Compound	Symmetry	System	lab value	Method	Remark	Result
monoclinic OsGaO4	P21/c	(100) biaxial strain, ε = -0.5%	-	r²SCAN	-	cell length a 5.475 Å; cell parameter along the b axis 4.490 Å; lattice constant c 5.449 Å; D_calc 8.634 g/cc; mean NN distance 1.935 Å; minimum first-shell coordination distance d_min of Os 1.914 Å
orthorhombic HfCoGe	Pnma	(001) biaxial strain, ε = -1.2%	-	r²SCAN	-	cell length a 6.367 Å; cell parameter along the b axis 3.840 Å; lattice constant c 7.207 Å; D_calc 11.69 g/cc; mean NN distance 2.482 Å; minimum first-shell coordination distance d_min of Co 2.363 Å
infinite-layer LaNiO2	-	+1.6% uniaxial strain parallel to [001]	unstrained LaNiO2 (infinite-layer tetragonal, P4/mmm): a = 3.958, c = 3.363 Å (300 K, powder XRD)	r²SCAN	-	cell length a 3.935 Å; lattice constant c 3.429 Å; D_calc 7.182 g/cc; mean NN distance 2.128 Å; minimum first-shell coordination distance d_min of O 1.967 Å; longest O–neighbour distance in the first coordination sphere 1.967 Å
Mg2RuCu	P4/mmm	+2% biaxial strain in the (110) plane	-	r²SCAN	-	cell length a 4.174 Å; lattice constant c 3.491 Å; D_calc 5.825 g/cc; mean NN distance 2.721 Å; minimum first-shell coordination distance d_min of Ru 2.721 Å; longest Ru–neighbour distance in the first coordination sphere 3.003 Å
D0a NbNi3	-	-2% uniaxial strain parallel to [100]	NbNi3 (Pmmn): a = 4.25, b = 5.11, c = 4.54 Å (diffraction, on the paper's own axes)	r²SCAN	-	cell length a 4.131 Å; cell parameter along the b axis 5.086 Å; lattice constant c 4.546 Å; D_calc 9.354 g/cc; mean NN distance 2.513 Å; minimum first-shell coordination distance d_min of Ni 2.502 Å
ZnTe	P6422	-3.6% biaxial strain in the (11-20) plane	unstrained ZnTe (zincblende, F-43m): density = 5.65 g/cm³ (300 K)	HSE	-	cell length a 4.231 Å; lattice constant c 9.375 Å; D_calc 6.406 g/cc; mean NN distance 2.645 Å; minimum first-shell coordination distance d_min of Te 2.638 Å; longest Te–neighbour distance in the first coordination sphere 2.690 Å
Y2Co5P2	P4/mmm	+1.5% biaxial strain in the (001) plane	-	GGA-PBEsol	-	cell length a 3.893 Å; lattice constant c 8.165 Å; D_calc 7.171 g/cc; mean NN distance 2.358 Å; minimum first-shell coordination distance d_min of P 2.144 Å; longest P–neighbour distance in the first coordination sphere 2.144 Å
C8H10ClN3O	P-1	-	-	r2SCAN+D3(BJ)	-	cell length a 7.014 Å; cell parameter along the b axis 8.416 Å; lattice constant c 8.605 Å; D_calc 1.456 g/cc; mean NN distance 1.138 Å; minimum first-shell coordination distance d_min of N 1.021 Å
C10H8N2S2	P21/c	at 4.5 GPa	-	HSE06+D3	-	cell length a 7.987 Å; cell parameter along the b axis 6.163 Å; lattice constant c 8.715 Å; D_calc 1.872 g/cc; mean NN distance 1.232 Å; minimum first-shell coordination distance d_min of S 1.710 Å
orthorhombic AgS2TaO7	Cmcm	(100) biaxial strain, ε = -0.8%	-	r2SCAN+D3(BJ)	-	cell length a 10.90 Å; cell parameter along the b axis 7.635 Å; lattice constant c 7.109 Å; D_calc 5.219 g/cc; mean NN distance 1.685 Å; minimum first-shell coordination distance d_min of O 1.490 Å
triclinic gallium niobate	P-1	-	-	r²SCAN	-	cell length a 3.796 Å; cell parameter along the b axis 6.538 Å; lattice constant c 6.634 Å; D_calc 5.022 g/cc; mean NN distance 1.885 Å
tetragonal NbW6Al	P4/mmm	(001) biaxial strain, ε = +1.6%	-	r²SCAN	-	cell length a 4.558 Å; lattice constant c 6.267 Å; D_calc 15.60 g/cc; mean NN distance 2.762 Å; minimum first-shell coordination distance d_min of Nb 2.759 Å; longest Nb–neighbour distance in the first coordination sphere 2.759 Å
trigonal LaTiNi2Ge2	P-3m1	-	-	r²SCAN	-	cell length a 4.109 Å; lattice constant c 7.106 Å; D_calc 7.184 g/cc; mean NN distance 2.563 Å
cubic manganese hexafluorotitanate	Fm-3m	(111) biaxial strain, ε = -1.5%	unstrained MnTiF6 (VF3 type, R-3c): density = 3.09 g/cm³ (powder, X-ray density)	GGA-PBEsol	-	cell length a 7.882 Å; D_calc 2.943 g/cc; mean NN distance 1.898 Å; minimum first-shell coordination distance d_min of Mn 2.068 Å; longest Mn–neighbour distance in the first coordination sphere 2.068 Å; perpendicular strain ε_⊥ along the (111) normal 2.142 %
ZrWN2	P-6	-	-	r²SCAN	-	cell length a 5.273 Å; lattice constant c 5.863 Å; D_calc 10.69 g/cc; mean NN distance 2.102 Å; minimum first-shell coordination distance d_min of W 2.007 Å; longest W–neighbour distance in the first coordination sphere 2.156 Å
tetragonal IrCuZnGa	I-4m2	-	-	r²SCAN	-	cell length a 3.821 Å; lattice constant c 7.305 Å; D_calc 12.17 g/cc; mean NN distance 2.643 Å; minimum first-shell coordination distance d_min of Zn 2.643 Å; longest Zn–neighbour distance in the first coordination sphere 2.702 Å
Pt2Al3	P-3m1	+2% uniaxial strain along [11-20]	unstrained Pt2Al3 (Ni2Al3 type, P-3m1): a = 4.207, c = 5.173 Å (powder XRD with LaB6 standard); unstrained Pt2Al3 (phase not stated): density = 9.862 g/cm³ (phase stable below 1794 K, X-ray)	r²SCAN	-	cell length a 4.211 Å; lattice constant c 5.165 Å; D_calc 9.736 g/cc; mean NN distance 2.504 Å; minimum first-shell coordination distance d_min of Pt 2.490 Å; longest Pt–neighbour distance in the first coordination sphere 3.000 Å
YBa2Ag3O6	P4/mmm	-	-	r²SCAN	-	cell length a 4.064 Å; lattice constant c 12.38 Å; D_calc 6.360 g/cc; mean NN distance 2.220 Å; minimum first-shell coordination distance d_min of Ag 2.023 Å; longest Ag–neighbour distance in the first coordination sphere 2.044 Å
Li2Ga3AlIn2	Immm	-	-	r²SCAN	doubtful: the k-mesh, or the interpolation on it, may be too coarse	cell length a 4.061 Å; cell parameter along the b axis 4.301 Å; lattice constant c 17.11 Å
monoclinic C2BiO3	C2/m	-	-	r2SCAN+rVV10	-	cell length a 9.606 Å; cell parameter along the b axis 7.897 Å; lattice constant c 4.302 Å; D_calc 5.745 g/cc; mean NN distance 1.545 Å; ∠(a, c) of the conventional cell 95.46 °
CoPt12Pd3	P4/mmm	-	-	GGA-PBEsol	-	cell length a 3.878 Å; lattice constant c 15.59 Å; D_calc 19.27 g/cc; mean NN distance 2.723 Å
Cu7Fe	I4/mmm	-	-	GGA-PBEsol	-	cell length a 5.055 Å; lattice constant c 7.187 Å; D_calc 9.053 g/cc; mean NN distance 2.527 Å
monoclinic Cd4Hg2SeTe5	Cm	under 3 GPa	-	HSE	-	cell length a 16.66 Å; cell parameter along the b axis 4.497 Å; lattice constant c 10.72 Å; D_calc 6.736 g/cc; mean NN distance 2.727 Å; minimum first-shell coordination distance d_min of Cd 2.620 Å
MnGaGe	P4/nmm	+2.4% biaxial strain in the (001) plane	unstrained MnGaGe (Cu2Sb type, P4/nmm): a = 3.963, c = 5.895 Å	GGA-PBEsol	-	cell length a 3.972 Å; lattice constant c 5.674 Å; D_calc 7.318 g/cc; mean NN distance 2.491 Å; minimum first-shell coordination distance d_min of Ge 2.477 Å; longest Ge–neighbour distance in the first coordination sphere 2.811 Å
Zr5TaRu8Ga2	P2/m	+1.6% biaxial strain in the (100) plane	-	r²SCAN	-	cell length a 7.720 Å; cell parameter along the b axis 4.572 Å; lattice constant c 7.930 Å; D_calc 10.01 g/cc; mean NN distance 2.694 Å; minimum first-shell coordination distance d_min of Ta 2.672 Å
Ni6Zn2N	P4/mmm	-	-	r²SCAN	-	cell length a 3.695 Å; lattice constant c 7.025 Å; D_calc 8.602 g/cc; mean NN distance 2.131 Å
orthorhombic Ti2ZnGa3	Cmmm	-0.5% uniaxial strain parallel to [100]	-	r²SCAN	-	cell length a 3.774 Å; cell parameter along the b axis 12.11 Å; lattice constant c 3.975 Å; D_calc 6.770 g/cc; mean NN distance 2.684 Å; minimum first-shell coordination distance d_min of Ti 2.687 Å
Ge4SiC5	R3m	-	-	r2SCAN+rVV10	-	cell length a 3.023 Å; lattice constant c 47.57 Å; D_calc 5.009 g/cc; mean NN distance 1.883 Å
rhombohedral Ge5Si5C4	R3m	-	-	r²SCAN	-	cell length a 3.449 Å; lattice constant c 62.34 Å; D_calc 4.279 g/cc; mean NN distance 2.039 Å; minimum first-shell coordination distance d_min of Ge 1.982 Å; longest Ge–neighbour distance in the first coordination sphere 2.366 Å
tetragonal Sr4PbS5	I4/m	-	-	HSE	-	cell length a 9.535 Å; lattice constant c 6.021 Å; D_calc 4.356 g/cc; mean NN distance 3.003 Å
trigonal Hf5Se9Te	P3m1	(0001) biaxial strain, ε = +1%	-	r2SCAN+D3(BJ)	-	cell length a 3.800 Å; lattice constant c 31.19 Å; D_calc 7.368 g/cc; mean NN distance 2.684 Å; minimum first-shell coordination distance d_min of Hf 2.648 Å; longest Hf–neighbour distance in the first coordination sphere 2.872 Å
hexagonal cesium vanadium trichloride	-	-	a = 7.23, c = 6.03 Å (hexagonal, CsNiCl3 type)	r²SCAN	-	cell length a 7.253 Å; lattice constant c 6.193 Å; D_calc 3.416 g/cc; mean NN distance 2.723 Å